Simulation summary

Within PET-MAD-S 1.6 (machine-learned potential), tetragonal Li$_2$GeWO$_6$ in P4/m (remark: without LO-TO splitting) is found to have an ω$_{max}$(Γ) of 887 cm^-1. TaRuS4 in P21/c (at 15 GPa) was studied in PBE, where its volume equals 15.5 Å^3/atom. monoclinic Ru$_2$GeSi in P2$_1$ (under uniaxial strain of +0.8% in the [010] direction) was studied in GW (G₀W₀@PBE) (remark: doubtful: the step to a band edge, which was taken from another method's bands, may not hold here), where its calculated bandgap equals 0.28 eV. In experiments on unstrained RuSi0.5Ge0.5 (alloy, P213), the band gap is 0.2 eV (electrical transport). ordered In0.5Ga0.25Al0.25As in P-42m, tetragonal (on the lattice of In2GaAlSb4) was studied in PBE (remark: doubtful), where its arithmetic mean of the Voigt and Reuss shear moduli equals 20.84 GPa, its modulus of elasticity (Hill average) equals 42.48 GPa, its c$_{11}$ equals 37.45 GPa, its c$_{12}$ equals 4.64 GPa, its c$_{13}$ equals 1.84 GPa and its c$_{33}$ equals 41.02 GPa.